Computed values

1. In2 N1 Zn1 (space group Cmcm, orthorhombic): PET-MAD-S 1.6 (machine-learned potential) G_Hill 19.44 GPa, E_VRH 53.97 GPa, ω_max(Γ) of the simulation cell 398.4 cm⁻¹, Poisson's ratio (Voigt–Reuss–Hill average) 0.388, polycrystalline longitudinal sound velocity 3.740 km s⁻¹, transverse elastic wave velocity in the polycrystal 1.597 km s⁻¹
2. CsRbLa2O4 (space group P-6m2), neutral O vacancy (site 1 of 2), 32-atom cell: HLE16 total spin magnetic moment of the cell 1.998 Bohr magnetons, largest atomic spin magnetic moment 0.349 Bohr magnetons
3. Ga1 Ru3 (space group P63/mmc, hexagonal): HSE (remark: doubtful: the average over energy may be far from the value at the Fermi level itself, and can even change the other way) mean density of states in a window of roughly ±0.4 eV centred on EF 0.962 states/eV per atom
4. Co6 Fe1 Ga4 Mn1 (space group I4/mmm, tetragonal): PET-OMat-S (machine-learned potential) transverse elastic wave velocity in the polycrystal 2.974 km s⁻¹, Debye temperature from elastic wave velocities 433.7 K
5. Ga5 Ti2 (space group P4/mbm, tetragonal): mBEEF mean density of states in a window of roughly ±0.4 eV centred on EF 0.518 states/eV per atom
6. Al2 Ru1 (001) (space group Fddd, orthorhombic), film 8.8 angstroms in thickness: HSE12s (remark: doubtful: it includes the strain energy of another functional's geometry) surface formation energy 2.22 J/m²
7. As2 Ge1 La4 (space group I-42d, tetragonal), Bi on the Ge site, 1 out of 4: HISS mean density of states in a window of roughly ±0.4 eV centred on EF 0.670 states/eV per atom
8. rock-salt zinc oxide (110), film 7.6 angstroms in thickness: r²SCAN VBM depth below vacuum 5.03 eV; vs experiment: ZnO (P63mc): ionisation energy = 7.82 eV (photothreshold)
9. Mo1 Ru2 Si3 Zr3 (space group Cm, monoclinic), Ta on the Zr site (site 1 of 2), 1 out of 9: GGA-PBEsol mean density of states in a window of roughly ±0.4 eV centred on EF 0.391 states/eV per atom
10. Au2 Y1 (space group I4/mmm, tetragonal): LDA mean density of states in a window of roughly ±0.2 eV centred on EF 0.376 states/eV per atom, Fermi-surface average of vF 6.364 10⁵ m/s
11. TiCoSi (space group P-62m), Ag substituting for Ti, 1 in 9: LDA (remark: doubtful: it includes the strain energy of another functional's geometry) substitutional energy 2.54 eV
12. Cu8 Mg3 Sr1 (space group P3m1, trigonal), Mn on the Mg site (next to 12 Cu and 4 Mg), 1 out of 9: MACE-MPA-0 (machine-learned potential) substitutional energy 0.84 eV
13. stetindite (cerium(IV) silicate): r²SCAN cell length a 6.989 Å, lattice parameter c 6.242 Å, theoretical density 5.058 g/cc, mean distance to the closest neighbouring atom 1.745 Å, minimum distance between any two atoms 1.634 Å; vs experiment: a = 6.956, c = 6.195 Å (diffraction)
14. Co1 In1 Ni2 Sb1 (space group P-6m2, hexagonal), Cd on the In site, 1 out of 6: GGA-PBEsol substitutional energy 0.73 eV
15. Cu1 S3 Sc1 Sn1 (110) (space group Cmc21, orthorhombic), film 10.8 angstroms in thickness: TM electron affinity (EA) 3.67 eV
16. Hf2 Sc2 Zr1 (0001) (space group R-3m, rhombohedral), film 13.0 angstroms in thickness: r²SCAN computed bandgap 0.00 eV
17. Cs1 Hg1 Li1 Te2 (space group I-4m2, tetragonal), Au on the Hg site, 1 out of 5: r2SCAN+D3(BJ) (remark: doubtful: it includes the strain energy of another functional's geometry) substitutional energy 0.94 eV
18. Mo1 S6 V2 (space group C2/m, monoclinic): HSE06+D3(BJ) mean density of states in a window of roughly ±0.2 eV centred on EF 0.231 states/eV per atom
19. Ge1 Mo1 (space group P213, cubic): LAK mean density of states in a window of roughly ±0.4 eV centred on EF 0.642 states/eV per atom
20. CaYS2 (space group P4/mmm), (110) surface, 11.0 Å film: r2SCAN+rVV10 mean density of states in a window of roughly ±0.2 eV centred on EF 0.285 states/eV per atom
21. Ge1 Hf1 Ni1 (space group F-43m, cubic): SevenNet-l3i5 (machine-learned potential) lowest zone-center optical phonon frequency (negative if imaginary) 156.0 cm⁻¹
22. InGa7P6Sb2 (space group Pm), Te substituting for Sb (next to 3 Ga and 1 In), 1 in 4: optPBE-vdW computed max. energy gap near EF 0.322 eV, computed energy gap between occupied and unoccupied states 0.000 eV
23. Fe8 Mn1 Pd1 Pt2 (space group Pm, monoclinic): GGA-PBEsol (remark: not the ground state) cell length a 5.125 Å, b-axis length 3.798 Å, lattice parameter c 8.120 Å
24. Ca2 Cs1 I1 O6 (space group R3, rhombohedral): r²SCAN ΔEf -1.92 eV atom⁻¹